DFT results

- CuCoRu2W4 (space group Amm2): DFT-r2SCAN maximum first-shell Ru–neighbour separation r_max 2.749 Å
- NbBaAs2O8 (space group P-3m1): MS-B86bl N(E) within ~0.4 eV of E_F 0.287 states/eV per atom
- 413 MAX phase AlTi4N3, (0001) biaxial strain, ε = +1.2%: DFT-PBEsol cell parameter a 3.001 Å, cell parameter along the c axis 23.10 Å, density ρ 4.801 g/cm^3, mean nearest-neighbour distance 2.175 Å, minimum distance from N to its nearest neighbors 2.060 Å, maximum first-shell N–neighbour separation r_max 2.130 Å; vs measured: unstrained AlTi4N3 (P63/mmc): a = 2.988 Å (powder, X-ray diffraction), density = 4.6 g/cm³ (polycrystal, less than 1 vol% TiN)
- nickel digermanide (space group Cmce), (010) biaxial strain, ε = +1%: optB88-vdW N(E) within ~0.4 eV of E_F 0.375 states/eV per atom
- CuS2O7 (space group P-1): DFT-PBEsol (remark: doubtful) average electron effective mass 2.41 m0
- B4NP2As (space group Pmm2), at 1 GPa: r2SCAN+D3(BJ) cell parameter a 3.084 Å, length of lattice vector b 6.908 Å, cell parameter along the c axis 5.368 Å, density ρ 2.819 g/cm^3, mean nearest-neighbour distance 1.711 Å, minimum distance from P to its nearest neighbors 1.737 Å
- Ni6SiGe (space group P4/mmm), P4/mmm order with 67% unlike pairs: PET-OMAD-S (machine-learned potential) mean atomic volume 10.6 Å³/atom
- CrFBr2 (space group Immm), lattice parameters set to CrFCl2 values: rev-vdW-DF2 maximum local spin moment 2.817 μB, magnetocrystalline anisotropy per atom (positive favours an easy axis over an easy plane) 0.024 meV per atom, magnetocrystalline anisotropy energy per unit volume (positive values favor an easy axis) 0.208 MJ/m³, orbital moment m_orb of the most strongly magnetic element -0.002 μB
- Rb2ZnH4 (space group I4/mmm): DFT-PBEsol mean atomic volume 15.6 Å³/atom
- Ni6Pd5Co (space group Pmm2): EAM (force field) G_H 43.68 GPa, VRH Young's modulus 119.6 GPa, Poisson's ratio ν_H in the Hill approximation 0.369, v_L (polycrystal) 4.553 km/s, v_t (polycrystal) 2.075 km/s, Θ_D (elastic) 297.2 K
- CuCa8 (space group Fm-3m): PET-OMat-S (machine-learned potential) mean atomic volume 39.3 Å³/atom
- SnIn3Ag8 (space group R3m): optPBE-vdW mean atomic volume 21.2 Å³/atom
- MgHf2B6 (space group P6/mmm), on the lattice of MgTi2B6: GAM N(E) within ~0.2 eV of E_F 0.135 states/eV per atom
- Pt2Ta3ZrGe4 (space group P1), ordering with P1 symmetry, 44% of pairs unlike: PET-OMAD-S (machine-learned potential) enthalpy of formation -0.48 eV atom⁻¹
- Ca2Pb4Se3S3 (space group P2/m): DFT (LDA) theoretical minimum vertical band gap 0.796 eV
- ZnFe4Ti (space group F-43m): DFT-r2SCAN (remark: doubtful) total magnetic moment per atom 1.08 μ_B/atom